DFT results

Within HSE06, Au2HgSiSeTe3 (space group P1) is found to have a theoretical smallest direct gap of 0.675 eV.

Co2ZrSi2 (space group I4/mmm) (+3% biaxial strain in the (100) plane) was studied in r2SCAN, where its electronic density of states near the Fermi level (within about 0.2 eV) equals 0.456 states/eV per atom and its mean in-plane stress (negative in compression) equals 10.04 GPa.

La4SbP2S (space group P2/m) was studied in HSE06, where its ΘD (elastic) equals 302.8 K.

AuCuSO (space group R3m) was studied in r2SCAN (remark: doubtful: the cell is unstable against strain in DFT), where its C11 equals 13.33 GPa, its C12 equals 152.1 GPa, its C13 equals 94.35 GPa, its C33 equals 216.1 GPa and its C44 equals -3.44 GPa.

Within LDA, Fe9Co2Ni (space group P4/mmm) is found to have a bulk modulus B0 of 231 GPa.

BaTaRhO6 (space group P312) was studied in PBEsol+DMFT, where its largest persistent d-electron local moment in the paramagnet equals 1.363 μ_B and its maximum short-time (τ = 0) d-shell moment equals 1.859 μ_B.

Zr2SeS (space group Aem2) was studied in PBEsol, where its cell volume per atom equals 18.5 Å3/atom.

Ca3Zn2As4 (space group C2/m) was studied in r2SCAN, where its formation energy equals -1.00 eV/atom.

Within r2SCAN, PtCu3Al4 (space group Im-3m) is found to have a formation energy of -0.43 eV/atom.

Ca7Bi3O2 (space group I4/mmm) was studied in PBEsol, where its electronic density of states near the Fermi level (within about 0.4 eV) equals 0.427 states/eV per atom.

Within GW (G₀W₀@r2SCAN), Ba2GeO2S2 (space group P2_1/m) is found to have a theoretical smallest direct gap of 4.811 eV.

Hg2Zn3S3Te2 (space group R3m) was studied in HSE06, where its ρ_calc equals 6.086 g/cm^3, its mean distance to the closest neighbouring atom equals 2.469 Å, its unit-cell edge length a equals 4.183 Å, its unit-cell edge length c equals 51.25 Å and its mean first-shell distance at the Hg site equals 2.573 Å.

In (space group R-3m) was studied in PBEsol, where its cell volume per atom equals 31.6 Å3/atom. Experiment gives In (I4/mmm) a volume of 25.49 Å³/atom (diffraction).

BaPd5 (space group P6/mmm) was studied in PET-OMat-S (machine-learned potential), where its formation energy equals -0.34 eV/atom.

Within HSE06, YCoNi3Sn6 (space group Cm) is found to have a theoretical bandgap of 0.00 eV.

C12H12N2Te2 (space group P-1) (at 2 GPa) was studied in r2SCAN+D3(BJ), where its theoretical smallest direct gap equals 1.375 eV.

Ca2MgCu2 (space group Immm) was studied in PET-OMat-S (machine-learned potential) (remark: without LO-TO splitting), where its highest Γ-point phonon frequency equals 219 1/cm.

Within PBEsol, Pd3NiZn2 (space group P4/mmm) is found to have an electronic density of states near the Fermi level (within about 0.2 eV) of 0.702 states/eV per atom, a spin polarization near the Fermi level of -48.60 % and a maximum site-projected spin moment of 0.496 μ_B.

Within PBEsol, Co2Ni2GaSb (space group P-6m2) is found to have a formation energy of -0.12 eV/atom.

chalcopyrite-type CuPN2 (-2.4% uniaxial strain along [001], other dimensions held) was studied in WC, where its theoretical smallest direct gap equals 2.098 eV.

TiRhCoPb (space group F-43m) was studied in revTPSS (remark: not the ground state), where its electronic density of states near the Fermi level (within about 0.2 eV) equals 0.311 states/eV per atom, its average Fermi velocity equals 2.355 10⁵ m/s, its spin polarization near the Fermi level equals 57.08 % and its maximum site-projected spin moment equals 1.459 μ_B.

Within HSE06, SnZn4SeTe4 (space group I4/mmm) is found to have a theoretical bandgap of 0.00 eV.

Y5Cu4Al (space group P4/mmm) was studied in r2SCAN, where its formation energy equals -0.28 eV/atom.

Within PBEsol, Fr4AuBr3 (space group Cmmm) is found to have a formation energy of -1.37 eV/atom.